First-principles data

compound	symmetry	system	theory	remark	result	measured
BaMgPt2Si	I-4m2	-	HSE06 hybrid DFT	-	theoretical E$_{gap}$ 0.00 eV	-
In1 Sn1	Fddd, No. 70	-	HSE06 hybrid DFT	-	atomic volume 27.0 Å^3/atom	-
ordered Ge$_{0.75}$Si$_{0.25}$	P-4m2, No. 115	uniaxial [001] strain of +3%	GGA-PBEsol	-	atomic volume 22.3 Å^3/atom	-
Br1 I2 Li1 Na2	Cmcm, No. 63	-	HSE06 hybrid DFT	-	theoretical E$_{gap}$ 4.83 eV	-
ordered GeS$_{0.2}$Se$_{0.6}$Te$_{0.2}$	R3m, No. 160	-	GGA-PBEsol	-	softest optical mode frequency at q = 0 (negative if unstable) 44.48 cm⁻¹; κ$_l$,avg (300 K) 1.506 W/m·K; 300 K lattice thermal conductivity (LTC) transverse to the c axis 1.741 W/m·K; c-axis lattice thermal conductivity at 300 K 1.036 W/m·K; average lattice thermal conductivity of the isotopically pure crystal at 300 K 1.518 W/m·K	-
O6 Ru1 Sc1 Sr2	Fm-3m, No. 225	-	r2SCAN meta-GGA	not the ground state	softest optical mode frequency at q = 0 (negative if unstable) -128.7 cm⁻¹	-
O1 Ti6	P-31m, No. 162	uniaxial [11-20] strain of +2%	GGA-PBEsol	without LO-TO splitting	top zone-centre optical mode 517 cm⁻¹	-
C3 Hf1 Nb1 Ta1	P3m1, No. 156	+1.2% (11-20) biaxial strain	HSE06 hybrid DFT	-	mean density of states in a window of roughly ±0.2 eV centred on E$_F$ 0.224 states/eV per atom	-
Ca1 Cd2 Cs2 Te4	C2/m, No. 12	-	MACE-MPA-0 (machine-learned potential)	-	formation energy from the elements -1.01 eV per atom	-
Bi2 O2 Se1	I4/mmm, No. 139	-	r2SCAN+D3(BJ)	-	atomic volume 18.3 Å^3/atom	volume 18.49 Å³/atom (diffraction)
Ba1 Cd1 F6 Sr1	Imm2, No. 44	-	r2SCAN meta-GGA	-	low-frequency dielectric constant 8.7	-
Hf1 O6 Sn2	P-31m, No. 162	uniaxial [0001] strain of -1.2%	r2SCAN meta-GGA	without LO-TO splitting	top zone-centre optical mode 729 cm⁻¹	-
CdO	Fm-3m	-	HSE06 hybrid DFT	without LO-TO splitting	top zone-centre optical mode 249 cm⁻¹	highest zone-centre phonon 262 cm⁻¹ (rocksalt, infrared measurements)
Cl6 In1 Mg1 Tl1	P312, No. 149	-	PET-MAD-S 1.6 (machine-learned potential)	-	softest optical mode frequency at q = 0 (negative if unstable) 39.04 cm⁻¹	-
ordered MgSe$_{0.75}$Te$_{0.25}$	Cm, No. 8	uniaxial [010] strain of -1%	PET-OMAD-S (machine-learned potential)	-	atomic volume 27.7 Å^3/atom	-
Hf8Ag2CuNi	I4/mmm	-	r2SCAN meta-GGA	-	mean density of states in a window of roughly ±0.4 eV centred on E$_F$ 0.566 states/eV per atom; highest Γ-point phonon frequency of the simulation cell 166.9 cm⁻¹	-
HfIrAu2	P4/mmm	-	rev-vdW-DF2	-	formation energy from the elements -0.42 eV per atom	-
Al1 Pt1 Ti1	P6$_3$/mmc, No. 194	-	r2SCAN meta-GGA	-	formation energy from the elements -0.99 eV per atom	-
Ba2 Sb1	I4/mmm, No. 139	uniaxial [110] strain of -1%	r2SCAN meta-GGA	-	atomic volume 43.3 Å^3/atom	-
Mg1 O4 Sr1	C2, No. 5	-	HSE06 hybrid DFT	-	theoretical E$_g$ (direct) 5.469 eV	-
Au1 Pd1 Zn1	I4mm, No. 107	+1.5% (001) biaxial strain	r2SCAN meta-GGA	without LO-TO splitting	top zone-centre optical mode 191 cm⁻¹	-
Cl1 I3 Mg1 Rb2	Immm, No. 71	-	r2SCAN+D3(BJ)	-	low-frequency dielectric constant 8.3	-
BiScSb2S6	R3m	-	rVV10	-	theoretical E$_{gap}$ 0.72 eV	-
N1 Ru2	R-3m, No. 166	external pressure of 8 GPa	PET-OMat-S (machine-learned potential)	-	atomic volume 10.9 Å^3/atom	-
Ca1 Sb1 Sr1	I4/mmm, No. 139	external pressure of 4 GPa	vdW-DF-C09	-	atomic volume 30.3 Å^3/atom	-
Bi1 In6 P3 Sb2	P3m1, No. 156	-	PET-OMat-S (machine-learned potential)	without LO-TO splitting	top zone-centre optical mode 291 cm⁻¹	-
ordered ZnZr$_{0.5}$Ti$_{0.5}$O$_3$	R3, No. 146	-	HSE06 hybrid DFT	-	atomic volume 10.9 Å^3/atom	-
TaNi	P4/nmm	+0.75% biaxial strain in the (001) plane	DFT-LDA	-	atomic volume 13.9 Å^3/atom	-
Ag1 Au1 Ni2	Fm-3m, No. 225	constrained to the Ni$_2$AuSn lattice	BEEF-vdW	-	softest optical mode frequency at q = 0 (negative if unstable) 111.6 cm⁻¹	-
In1 Ti3	I4/mmm, No. 139	-	GGA-PBEsol	-	room-temperature resistivity 39.2 μΩ cm	-
Mo2 Ta1	Cmmm, No. 65	-	PET-OMAD-S (machine-learned potential)	-	formation energy from the elements -0.13 eV per atom	-
NiPt2Fe	P4/mmm	-	r2SCAN meta-GGA	-	theoretical E$_{gap}$ 0.00 eV	-